First-principles data

Calculations on a Na_i[0] center in NaCs2AsBr6 [Fm-3m] (30-site supercell) with SOGGA11 yield a calculated maximum gap around the Fermi energy of 2.574 eV and a calculated E_LUMO − E_HOMO of 0.000 eV.
With LDA, we obtain for Hf substituting for Ta in TaVO5 [Pnma] (1 in 4) a calculated maximum gap around the Fermi energy of 2.186 eV and a calculated E_LUMO − E_HOMO of 0.000 eV.
With HSE06, we obtain for a N_O center (site 1 of 3) in HfAsO4F [C2/m] (1 out of 16) a calculated maximum gap around the Fermi energy of 2.851 eV, a calculated E_LUMO − E_HOMO of 2.851 eV, a cell spin magnetic moment of 1 Bohr magnetons and a largest local magnetic moment (spin contribution) of 0.642 Bohr magnetons.
With HSE06, we obtain for a Sn_Pb center in a sheet of Pb2CaO2Cl2 (1 out of 10) a calculated maximum gap around the Fermi energy of 3.567 eV and a calculated E_LUMO − E_HOMO of 3.567 eV.
Calculations on defect chalcopyrite Al2HgS4 with TPSSh yield a calculated maximum gap around the Fermi energy of 2.959 eV and a calculated E_LUMO − E_HOMO of 2.959 eV.
Calculations on kaliochalcite (KH3Cu2S2O10) with r²SCAN+D3(BJ) yield a calculated maximum gap around the Fermi energy of 3.259 eV and a calculated E_LUMO − E_HOMO of 1.191 eV.
Calculations on InAg5F8 [I-4] with DD-RSH-CAM yield a calculated maximum gap around the Fermi energy of 4.057 eV and a calculated E_LUMO − E_HOMO of 4.057 eV.
With HSE06, we obtain for In6PAs3Sb2 [P-4m2] a calculated maximum gap around the Fermi energy of 0.270 eV and a calculated E_LUMO − E_HOMO of 0.270 eV.
Calculations on Ga4SrO7 [C2/c] with MS1 yield a calculated maximum gap around the Fermi energy of 3.074 eV and a calculated E_LUMO − E_HOMO of 3.074 eV.
Calculations on a Sn_S center (site 1 of 2) in scandium(III) sulfide [Fddd] (1 out of 24) with PBEsol yield a calculated maximum gap around the Fermi energy of 0.866 eV and a calculated E_LUMO − E_HOMO of 0.000 eV. When undoped Sc2S3 (Fddd) is measured, the band gap is 2.8 eV.
With r²SCAN+D3(BJ)-ATM, we obtain for B5P2AsSb2 [C2] a calculated maximum gap around the Fermi energy of 1.225 eV and a calculated E_LUMO − E_HOMO of 1.225 eV.
Calculations on an Ag_Ca[0] center (site 1 of 2) in AgYCa2Se4 [P2/m] (32-site supercell) with r²SCAN yield a calculated maximum gap around the Fermi energy of 1.200 eV and a calculated E_LUMO − E_HOMO of 0.000 eV.
With M08-HX, we obtain for a Te_Se center (next to 1 Ga) in GaLaSe2 [Pm] (4.17% Te-doped) (remark: doubtful: differences from other cells or methods may come from unequal k-meshes, smearings or other settings) a calculated maximum gap around the Fermi energy of 3.117 eV and a calculated E_LUMO − E_HOMO of 3.117 eV.
With CAM-B3LYP, we obtain for In6P3AsSb2 [Pm] a calculated maximum gap around the Fermi energy of 2.628 eV and a calculated E_LUMO − E_HOMO of 2.628 eV.
Calculations on a Te_In[0] center (site 4 of 4) in Ga4In4Se7Te [P1] (32-site supercell) with r²SCAN+D3(BJ) yield a calculated maximum gap around the Fermi energy of 0.450 eV and a calculated E_LUMO − E_HOMO of 0.450 eV.
With HSE06, we obtain for Cd3S2Se [Immm] a calculated maximum gap around the Fermi energy of 0.705 eV and a calculated E_LUMO − E_HOMO of 0.705 eV.
With HSE06, we obtain for In substituting for Hg in BeHgS2 [P-4m2] (1 in 8) a calculated maximum gap around the Fermi energy of 1.951 eV and a calculated E_LUMO − E_HOMO of 0.000 eV.
With r²SCAN+rVV10, we obtain for a Mo_Se[0] center (site 2 of 3) in Mo2Se3Te [P3m1] (24-site supercell) a calculated maximum gap around the Fermi energy of 0.520 eV and a calculated E_LUMO − E_HOMO of 0.000 eV. As measured, Mo2Se3Te (alloy, P63/mmc) has an optical gap of 1.42 eV (1 layer, photoluminescence peak).
With HSE06, we obtain for a Na_Pb center (site 1 of 2) in SnPb3Se4 [Cmmm] (1 out of 12) a calculated maximum gap around the Fermi energy of 0.416 eV and a calculated E_LUMO − E_HOMO of 0.000 eV.
With HSE06, we obtain for Te substituting for I (site 2 of 5) in Y6NiI10 [P-1] (5% Te) a calculated maximum gap around the Fermi energy of 0.554 eV, a calculated E_LUMO − E_HOMO of 0.554 eV, a cell spin magnetic moment of 1 Bohr magnetons and a largest local magnetic moment (spin contribution) of 0.182 Bohr magnetons.
With r²SCAN, we obtain for a Fe_Ti center in half-Heusler PtTiGe (1 out of 8) a calculated maximum gap around the Fermi energy of 0.656 eV and a calculated E_LUMO − E_HOMO of 0.000 eV.
With TASK, we obtain for Y4Ba3O9 [R3] a calculated maximum gap around the Fermi energy of 5.489 eV and a calculated E_LUMO − E_HOMO of 5.489 eV. In experiments on it, the band gap is 5.59 eV (powder, diffuse reflectance).
Calculations on Sr3NiPbO6 [R-3c] with HSEsol yield a calculated maximum gap around the Fermi energy of 2.077 eV, a calculated E_LUMO − E_HOMO of 2.077 eV and a largest local magnetic moment (spin contribution) of 1.693 Bohr magnetons.
Calculations on Br substituting for Te (next to 3 Bi) in a sheet of BiSbSeTe2 (25% Br) with HSE06 yield a calculated maximum gap around the Fermi energy of 0.628 eV and a calculated E_LUMO − E_HOMO of 0.000 eV.